Computed values

rev-vdW-DF2 predicts that HgC8F15 (P-1, no. 2) has an average volume per atom of 14 Å^3/atom.
DFT-r2SCAN predicts that W2Mo2C3 (Pmn2_1, no. 31) (no spin) has an average volume per atom of 11 Å^3/atom.
DFT-r2SCAN gives Y3Ru4Al12 (P6_3/mmc, no. 194) an average volume per atom of 17 Å^3/atom.
DFT-r2SCAN gives sulvanite-type copper tantalum telluride an average volume per atom of 26 Å^3/atom.
DFT-r2SCAN gives SbO(AsO4) (P2_12_12_1, no. 19) an average volume per atom of 14 Å^3/atom. When SbO(AsO4) (P212121) is measured, the volume is 14.04 Å³/atom (diffraction).
DFT-r2SCAN predicts that CrAs2 (chromium diarsenide) (C2/m, no. 12) (no spin) has an average volume per atom of 15 Å^3/atom.
DFT-r2SCAN predicts that Ti30N31 (P3m1, no. 156) has an average volume per atom of 9 Å^3/atom.
DFT-r2SCAN gives TiAgGe2 (P-1, no. 2) an average volume per atom of 16 Å^3/atom.
DFT-HSE06 predicts that Na2NiGa6Al20O41 (C2/m) has an average volume per atom of 10 Å^3/atom.
DFT-r2SCAN predicts that Gd5Ru2O12 (C2/m, no. 12) has an average volume per atom of 14 Å^3/atom.
DFT-r2SCAN predicts that LiFeIr2 (Fm-3m, no. 225) has an average volume per atom of 13 Å^3/atom.
r2SCAN+rVV10 gives Bi2TeS2 (R3m, no. 160) an average volume per atom of 29 Å^3/atom.